Calculated properties

Compound; Space group; Case; Functional; Remark; Result; lab value
Ca2HgO2I2; C2/m, No. 12; -; LDA; -; ΔHf -2.19 eV/atom; -
Mo2GaC; P-6m2; -; GGA-PBEsol; -; theoretical bandgap 0.00 eV; Mo2GaC (MAX phase): band gap 0 eV (a metal, no gap)
Hf4Ir3Au; Pm, No. 6; -; r2SCAN+rVV10; doubtful: it includes the strain energy of another functional's geometry; ΔHf -0.90 eV/atom; -
CoPt; P4/nmm; -; PBEsol+DMFT; -; "largest screened d-shell local moment in the paramagnetic phase 1.177 μB; highest instantaneous on-site magnetic moment of the d electrons 1.752 μB; ratio of the quasiparticle effective mass to the band mass 2.757"; -
V3Ru2; C2/m, No. 12; -; r2SCAN+rVV10; -; atomic volume 13.1 A^3/atom; -
TlCrF6; R-3; -0.75% biaxial strain in the (0001) plane; GGA-PBEsol; -; atomic volume 13.3 A^3/atom; -
rock-salt YSe; Fm-3m, No. 225; under 3 GPa pressure; LDA; -; "electronic DOS in a window of about ±0.2 eV centered on the Fermi energy 0.496 states/eV per atom; mean magnitude of the group velocity on the Fermi surface 8.433 10⁵ m/s"; -
Mn2Zn3Al3; Pmmm; -; MS-B86bl; doubtful: it includes the strain energy of another functional's geometry; ΔHf -0.18 eV/atom; -
CoRhAu; P4/nmm, No. 129; -; LDA; -; net magnetization 0.63 μ_B/atom; -
TmCuGe; P63mc, No. 186; -; SevenNet-l3i5 (machine-learned potential); -; compression modulus 95 GPa; -
skippenite (Bi2Se2Te); -; under uniaxial strain of +1.2% in the [0001] direction; rev-vdW-DF2; -; atomic volume 31.0 A^3/atom; unstrained Bi2Se2Te (R-3m): volume 29.43 Å³/atom (diffraction)
χ-WCo3; -; under biaxial strain of +2.4% in the (0001) plane; EAM (force field); -; atomic volume 12.5 A^3/atom; unstrained WCo3 (P63/mmc): volume 11.69 Å³/atom (diffraction)
Pb2SiGe2; Cm, No. 8; -; GGA-PBEsol; -; atomic volume 28.4 A^3/atom; -
MgCu2F12; P-4m2, No. 115; under 2 GPa pressure; PBEsol+D3(BJ); -; atomic volume 11.9 A^3/atom; -
cubic LaAlO3; Pm-3m; -; PBE0@PBE; -; theoretical lowest direct bandgap 6.028 eV; LaAlO3 (R-3c): band gap 5.6 eV (single crystal, optical measurement)
C6H12Bi2O8; P-1, No. 2; -; MACE-MPA-0+D3(BJ) (machine-learned potential); doubtful: it relaxed to a cell whose proportions differ from the given one's by over 8%; ΔHf -0.66 eV/atom; -